Computed values

Within r2SCAN+rVV10, Mg4CrZn5Sn6As16 (P-4) is found to have a volume of 25 Å^3/atom.
Pd5Bi (P-3m1) was studied in r²SCAN, where its volume equals 16 Å^3/atom.
Within BEEF-vdW, Mg4Ni3Pt9 (Pm-3m) is found to have a volume of 15 Å^3/atom.
Within GGA-PBEsol, Zr7C6 (R-3) is found to have a volume of 14 Å^3/atom.
Within r2SCAN+U+rVV10, Cu5Al5GeO12 (Pm) is found to have a volume of 10 Å^3/atom.
Within r²SCAN, Sc17Ti4Ta4C21 (P-1) is found to have a volume of 13 Å^3/atom.
Within r²SCAN, KCaY(PO4)2 (P64) is found to have a volume of 13 Å^3/atom.
Within r²SCAN, ReAlSi (P4/nmm) is found to have a volume of 14 Å^3/atom.
LiTlBaMg(PO4)2(SO4) (P-3) was studied in r2SCAN+rVV10, where its volume equals 12 Å^3/atom.
Within r²SCAN, HfCd (P4/nmm) is found to have a volume of 21 Å^3/atom.
Within r2SCAN+rVV10, Sc14Se6S15 (P21/m) is found to have a volume of 22 Å^3/atom.
Within r²SCAN, potassium orthovanadate (P213) is found to have a volume of 18 Å^3/atom. In the lab, K3VO4 (I-42m) shows a volume of 17.82 Å³/atom (diffraction).
Bi5Sc3O12 (I-43m) was studied in r²SCAN, where its volume equals 15 Å^3/atom.
Within HSE, 3R-silver indium oxide is found to have a volume of 15 Å^3/atom. Experimentally, AgInO2 (R-3m) has a volume of 14.63 Å³/atom (diffraction).
Within r²SCAN, TaFeCo (Imma) is found to have a volume of 13 Å^3/atom.
Within r²SCAN, Ir36Zn21Al12Si3H (Cm) (non-spin-polarized) is found to have a volume of 13 Å^3/atom.
Ti2Os3Si (Immm) was studied in r²SCAN, where its volume equals 14 Å^3/atom.
Ba3BiO5 (P21) was studied in r2SCAN+rVV10, where its volume equals 20 Å^3/atom.
Within r²SCAN, Pt3CuSn4 (P-3m1) is found to have a volume of 20 Å^3/atom.
Within r²SCAN, Ir2PtSn3 (P63/mcm) is found to have a volume of 20 Å^3/atom.
Li3Hf9Ni3Pd5PtAl3Sn6 (Cm) was studied in r²SCAN, where its volume equals 18 Å^3/atom.
Within r²SCAN, Gd3InO6 (R-3) is found to have a volume of 15 Å^3/atom.
PdBe (Pnma) was studied in r²SCAN, where its volume equals 11 Å^3/atom. When PdBe (Pm-3m) is measured, the volume is 11.13 Å³/atom (diffraction).
TbTaC2 (R-3m) was studied in r²SCAN, where its volume equals 13 Å^3/atom.